First-principles data

compound & space group & system & theory & remark & result & measured \\
\hline
B$_{2}$FeNi & Pmc2$_{1}$ & (001) biaxial strain, ε$_{∥}$ = +2.25%, ε$_{⊥}$ = 0 & PBEsol & doubtful & near-Fermi-level density of states (DOS, window half-width ≈ 0.2 eV) 0.207 states/eV per atom & - \\
delta-NNb & - & - & r2SCAN & - & transverse elastic wave velocity in the polycrystal 3.925 km s⁻¹; Debye temperature (elastic) 593.9 K & Debye temperature = 363 K (calorimetric, heat capacity); NNb (hexagonal epsilon-NNb, P63/mmc): transverse speed of sound = 4.91 km/s (ceramic, 300 K, ultrasonic interferometry) \\
CuO$_{2}$Zn & Cm & 12 GPa & r2SCAN & - & near-Fermi-level density of states (DOS, window half-width ≈ 0.2 eV) 0.672 states/eV per atom & - \\
MgO$_{3}$Zn$_{2}$ & P3m1 & - & MACE-MPA-0 (machine-learned potential) & - & volume 12.3 Å³/atom & - \\
ordered GeS$_{1.5}$Se$_{0.5}$ & - & nanosheet & HSE06 & doubtful: the step to a band edge, which was taken from another method's bands, may not hold here & conduction band minimum below the vacuum level 5.37 eV & - \\
ordered Mg$_{0.5}$Zn$_{0.5}$O & P3m1 & - & PBE+D3 & - & volume 12.1 Å³/atom & - \\
O$_{2}$Ti & P3$_{2}$21 & +0.75% isotropic strain within the (0001) plane & rigid-ion Morse (force field) & - & energy difference ΔE with respect to the unstrained lattice 0.509 meV per atom; half-trace of the in-plane stress tensor (compression negative) 0.569 GPa & - \\
B2 LuMg & Pm-3m & - & PET-MAD-S 1.6 (machine-learned potential) & - & volume 25.5 Å³/atom & volume = 25.33 Å³/atom (diffraction) \\